DFT results

At the SevenNet-l3i5 (machine-learned potential) level, CsCu2Cl3 [Cmcm, No. 63] (+1.5% isotropic strain within the (001) plane) shows an average volume per atom of 27.8 Å^3/atom. In experiments on unstrained CsCu2Cl3 (Cmcm), the volume is 26.32 Å³/atom (diffraction).
At the GGA-PBE level, disilicon carbide [P-3m1, No. 164] shows a computed band gap of 0.00 eV.
At the RPBE level, CeAuSn [P63mc, No. 186] (+2% uniaxial deformation along [0001], cell otherwise fixed) shows a density of states within about 0.2 eV of the Fermi energy of 2.486 states/eV per atom, a spin polarization near the Fermi level of 95.93 % and a maximum spin magnetic moment on a single atom of 0.794 μB.
According to r²SCAN, R-phase bismuth ferrite has a maximum spin magnetic moment on a single atom of 3.758 μB. In the lab, BiFeO3 (R3c) shows an ordered moment of 3.7 μB (perovskite, for Fe, neutron diffraction).
According to MACE-MPA-0 (machine-learned potential), CoNi3GeSi3 [Pm] (-2.4% biaxial strain in the (001) plane) has an average volume per atom of 12.1 Å^3/atom.
At the PET-OMat-S+D3(BJ) (machine-learned potential) level, ordered AlSe0.5S0.5 [P-6m2, No. 187] shows a lowest optical phonon frequency at Γ (imaginary shown as negative) of 27.39 cm^-1.
At the LAK level, CrFe3 [P4/mmm, No. 123] (remark: doubtful) shows a density of states within about 0.2 eV of the Fermi energy of 0.826 states/eV per atom, an average Fermi velocity of 2.392 10⁵ m/s, a spin polarization near the Fermi level of 30.36 % and a maximum spin magnetic moment on a single atom of 2.794 μB.
According to r²SCAN, AuIn2Sb2 [C2/c, No. 15] has a density of states within about 0.2 eV of the Fermi energy of 0.341 states/eV per atom.
At the GGA-PBE level, GaPO4 [C2221] shows an average volume per atom of 14.9 Å^3/atom. When it is measured, the volume is 13.89 Å³/atom (diffraction).
At the PET-OMAD-S (machine-learned potential) level, AgIn2 [P6/mmm] shows a formation energy of 0.14 eV atom⁻¹.
At the GGA-PBEsol level, ScYN2 [R-3m, No. 166] shows an average volume per atom of 12.7 Å^3/atom.
According to PET-MAD-S 1.6 (machine-learned potential), Al2NP [R3m] has a G_Hill of 67.69 GPa, a Hill Young's modulus E_H of 171.3 GPa, a C11 of 205.7 GPa, a C12 of 59.96 GPa, a C13 of 71.62 GPa and a C33 of 292.7 GPa.
According to GGA-PBE, CdI2-type rhodium ditelluride has a density of states within about 0.2 eV of the Fermi energy of 0.668 states/eV per atom and an average Fermi velocity of 4.837 10⁵ m/s.
According to PBE0@PBE, ordered Ge1.5Si1.5N4 [P-6, No. 174] (+2.4% isotropic strain within the (0001) plane) has a computed band gap of 4.60 eV.
According to LAK, Pb4Sb2O [I4/mmm, No. 139] (remark: doubtful) has a density of states within about 0.2 eV of the Fermi energy of 0.078 states/eV per atom.
According to MACE-MPA-0 (machine-learned potential), beta-NbNO (+3% biaxial (001) strain at constant perpendicular cell length) has a strain energy of 29.27 meV atom⁻¹ and a ⟨σ_∥⟩ (tension positive) of 12.63 GPa.